When CuMnSeTe (space group Cm) is calculated with DFT (PBE), the net moment is 0.00 μB/atom. When orthorhombic TiHfO$_{4}$ (space group #47) (shear strain of +2.25% between the [100] and [001] directions) is calculated with DFT (PBEsol) (remark: doubtful), the mean electron mass is 0.95 m_e. When orthorhombic MoWGe$_{2}$Si$_{2}$ (space group #38) is calculated with DFT (PBEsol), the density of states within about 0.4 eV of the Fermi level is 0.197 states/eV per atom. We ran DFT (PBEsol) on WTiO4 (space group Cmmm) and found that its energy of formation is -2.52 eV/atom. When α-AlNaO$_{2}$ (under uniaxial strain of +0.5% in the [1$\bar{1}$00] direction) is calculated with DFT (PBE) (remark: doubtful), the hole mass (harmonic mean over directions) is 2.339 m_e. We ran HSE06@PBE on monoclinic KSbS$_{2}$ (space group #15) (shear strain of +3.38% between the [001] and [010] directions) and found that its calculated band gap is 2.28 eV. As measured, unstrained KSbS2 (C2/c) has a band gap of 1.67 eV (polycrystal, 300 K, database entry flagged as not calculated). We ran revPBE on B1 PbSe and found that its bulk modulus is 43 GPa. When it is measured, the bulk modulus is 54 GPa (cubic, from elastic constants). When HfMnZn (space group Ama2) (on the lattice of TaMnZn) is calculated with RPBE, the density of states within about 0.4 eV of the Fermi level is 0.921 states/eV per atom. We ran DFT (PBE) on trigonal Al$_{2}$Rh$_{6}$Nb$_{3}$Ti (space group #164) (remark: doubtful: it includes the strain energy of another functional's geometry) and found that its energy of formation is -0.61 eV/atom. When cubic ZrCaO$_{3}$ is calculated with r2SCAN meta-GGA, the volume is 13.9 Å³/atom. Measurements on it find a volume of 12.99 Å³/atom (diffraction). We ran PET-MAD-S 1.6 (machine-learned potential) on W5GeSi2 (space group Ima2) (remark: without LO-TO splitting) and found that its top optical phonon is 462 cm-1. We ran GFN1-xTB (tight binding) on trigonal Nb$_{2}$SSe$_{3}$ (space group #164) and found that its lowest optical phonon at the zone centre (negative if imaginary) is -35.33 cm⁻¹.